Simulation summary

Crystal	Space group	Case	experiment	Theory	V/N [Å^3/atom]
TaCoP	Pnma, No. 62	-	-	PET-OMat-S (machine-learned potential)	12.7
antiperovskite Lu3AlC	Pm-3m, No. 221	-	-	DFT (r2SCAN)	21.1
C2H4O2SSe	Pc	-1% uniaxial strain along [010]	unstrained C2H4O2SSe (Pc): volume = 11.87 Å³/atom (173 K, diffraction)	rVV10	11.5
Cs2Li4ReO6	P-3m1, No. 164	-	-	PET-OMat-S (machine-learned potential)	13.7
Si2GeSn	P2/m, No. 10	+1.5% biaxial strain in the (010) plane	-	r2SCAN-L	24.7
MgAg5P	P4/mmm, No. 123	-	-	SevenNet-l3i5 (machine-learned potential)	18.6
VPd6In	P4/mmm	-	-	rVV10	15.9
Ru2CuAl3	P4/mmm, No. 123	-	-	DFT (PBEsol)	13.1
Sb2AsS2	C2/m, No. 12	+1.5% biaxial strain in the (001) plane	unstrained Sb2AsS2 (C2/m): volume = 24.04 Å³/atom (diffraction)	r2SCAN+D3(BJ)	24.9
TaV2Ni6Mg3	Cmmm, No. 65	-	-	DFT (r2SCAN)	13.0
Zr3In2S6	C2/m, No. 12	-1.5% biaxial strain in the (010) plane	-	DFT (PBEsol)	21.9
BiNbO4	Cmc2_1, No. 36	+0.75% biaxial strain in the (001) plane	unstrained BiNbO4 (P-1): volume = 13.55 Å³/atom (diffraction)	DFT (PBEsol)	13.8
SiO2	I4_1/amd, No. 141	+0.5% uniaxial strain along [100]	unstrained SiO2 (P3221): volume = 12.55 Å³/atom (diffraction)	BKS (force field)	20.6
Co3CuAl4	P2/m, No. 10	+3.6% uniaxial strain along [001]	-	PET-OMat-S (machine-learned potential)	12.5
TiAl2	I4_1/amd, No. 141	at 10 GPa	TiAl2 (Cmmm) at ambient pressure: volume = 16.09 Å³/atom (diffraction)	EAM (force field)	15.6
Au4Ga3Sb	I4/mmm, No. 139	-	-	PET-OMat-S (machine-learned potential)	21.1